With r2SCAN, we obtain for a (010)-oriented surface of NiAl3 (nickel trialuminide) (P2_1/m) (8.6 Å thick film) (remark: doubtful: it includes the strain energy of another functional's geometry) a surface energy of 1.24 J/m².
Calculations on a (10-10)-oriented surface of Ag2F (disilver monofluoride) (P-3m1) (5.0 Å thick film) with PBE (remark: doubtful: it includes the strain energy of another functional's geometry) yield a surface energy of 0.43 J/m².
Calculations on Hf1 N4 Zr3 (Pmmm) with r2SCAN yield a density of states within about 0.4 eV of the Fermi level of 0.304 states/eV per atom.
Calculations on rhombohedral Bi2Se3 (R-3m) with PBEsol+D3(BJ) yield a volume of 27.2 Å³ per atom. Experiment gives Bi2Se3 (R-3m) a volume of 28.38 Å³/atom (diffraction).